Calculated properties

CoPt2Ni3Si6 in P4mm, -1% uniaxial strain along [110] by r2SCAN -> lattice constant a 3.232 Å, lattice constant c 14.28 Å, density 8.838 g/cm³, mean distance to the nearest neighbour 2.320 Å, shortest distance from Co to its first shell of neighbours 2.224 Å, longest distance from Co to its first shell of neighbours 2.461 Å
platinum nickel germanide PtNi3Ge2 in P-6m2, no. 187 by r2SCAN -> lattice constant a 4.106 Å, lattice constant c 5.260 Å, density 11.16 g/cm³, mean distance to the nearest neighbour 2.411 Å
indium gallium aluminum arsenide In3GaAl2As6 in Cm, no. 8 by HSE06 -> lattice constant a 13.79 Å, lattice constant b 4.156 Å, lattice constant c 11.78 Å, density 4.992 g/cm³, mean distance to the nearest neighbour 2.499 Å, β of the conventional cell 115.3 °
cesium sodium vanadium oxide CsNa2VO4 in I-42m, no. 121 by PBEsol -> lattice constant a 5.869 Å, lattice constant c 7.688 Å, density 3.684 g/cm³, mean distance to the nearest neighbour 2.035 Å
Co2AuSn4 in R-3m, at 5 GPa by r2SCAN -> lattice constant a 4.101 Å, lattice constant c 26.79 Å, density 10.08 g/cm³, mean distance to the nearest neighbour 2.584 Å, shortest distance from Sn to its first shell of neighbours 2.553 Å, longest distance from Sn to its first shell of neighbours 3.141 Å
scandium ruthenium selenide Sc6RuSe2 in P-62m, no. 189 by r2SCAN -> lattice constant a 7.448 Å, lattice constant c 3.768 Å, density 4.851 g/cm³, mean distance to the nearest neighbour 2.792 Å, shortest distance from Ru to its first shell of neighbours 2.635 Å, longest distance from Ru to its first shell of neighbours 2.635 Å
rhombohedral lanthanum gallate in R-3c, no. 167, pressurized to 1.5 GPa by HSE06 -> lattice constant a 5.518 Å, lattice constant c 13.29 Å, density 7.298 g/cm³, mean distance to the nearest neighbour 2.058 Å, shortest distance from Ga to its first shell of neighbours 1.972 Å, longest distance from Ga to its first shell of neighbours 1.972 Å; vs measured: LaGaO3 (perovskite, Pnma) at ambient pressure: density = 7.208 g/cm³ (from unit-cell volume); LaGaO3 (trigonal, R-3c) at ambient pressure: a = 5.543, c = 13.437 Å
zirconium iron arsenide Zr2FeAs2 in P6_3/mmc, no. 194 by r2SCAN -> lattice constant a 4.055 Å, lattice constant c 12.15 Å, density 7.452 g/cm³, mean distance to the nearest neighbour 2.585 Å
intermetallic Cu3Al5 in C2/m, no. 12, pressurized to 8 GPa by r2SCAN -> lattice constant a 11.14 Å, lattice constant b 2.711 Å, lattice constant c 8.612 Å, density 5.154 g/cm³, mean distance to the nearest neighbour 2.528 Å, shortest distance from Cu to its first shell of neighbours 2.527 Å
ordered Sc0.4In0.4Ga0.2N in R3m, no. 160, pressurized to 20 GPa by PBEsol -> lattice constant a 3.118 Å, lattice constant c 37.38 Å, density 7.272 g/cm³, mean distance to the nearest neighbour 2.169 Å, shortest distance from Sc to its first shell of neighbours 2.166 Å, longest distance from Sc to its first shell of neighbours 2.173 Å
Co2B in I4/mcm, -1% uniaxial strain along [110] by PBEsol -> lattice constant a 4.886 Å, lattice constant c 4.198 Å, density 8.528 g/cm³, mean distance to the nearest neighbour 2.099 Å, shortest distance from Co to its first shell of neighbours 2.094 Å, longest distance from Co to its first shell of neighbours 2.660 Å; vs measured: unstrained Co2B (I4/mcm): a = 5.006 Å (295 K, powder XRD), density = 8100 kg/m³
barium lanthanum oxide BaLa2O4 in Cmcm, no. 63 by r2SCAN -> lattice constant a 3.629 Å, lattice constant b 12.02 Å, lattice constant c 11.78 Å, density 6.194 g/cm³, mean distance to the nearest neighbour 2.440 Å, shortest distance from La to its first shell of neighbours 2.356 Å
hematophanite (Fe3Pb4O8Cl), pressurized to 12 GPa by r2SCAN -> lattice constant a 3.833 Å, lattice constant c 14.34 Å, density 9.146 g/cm³, mean distance to the nearest neighbour 2.124 Å, shortest distance from Pb to its first shell of neighbours 2.358 Å, longest distance from Pb to its first shell of neighbours 2.714 Å; vs measured: Fe3Pb4O8Cl (hematophanite, P4/mmm) at ambient pressure: a = 3.91, c = 15.287 Å (X-ray diffraction), density = 7.7 g/cm³
ordered Rb0.5K0.5CuC2 in P-4m2, no. 115, pressurized to 2 GPa by HSE06 -> lattice constant a 4.902 Å, lattice constant c 7.393 Å, density 2.801 g/cm³, mean distance to the nearest neighbour 1.861 Å, shortest distance from Rb to its first shell of neighbours 3.213 Å, longest distance from Rb to its first shell of neighbours 3.213 Å
Sn3Ge3SeS3Te2 in P1, no. 1 by PBEsol -> lattice constant a 4.065 Å, lattice constant b 8.207 Å, lattice constant c 9.142 Å, density 5.726 g/cm³, mean distance to the nearest neighbour 2.673 Å
C6H18N8O6S2 in P-1 by HSE06+D3 -> lattice constant a 6.996 Å, lattice constant b 7.161 Å, lattice constant c 7.807 Å, density 1.653 g/cm³, mean distance to the nearest neighbour 1.109 Å, shortest distance from N to its first shell of neighbours 1.010 Å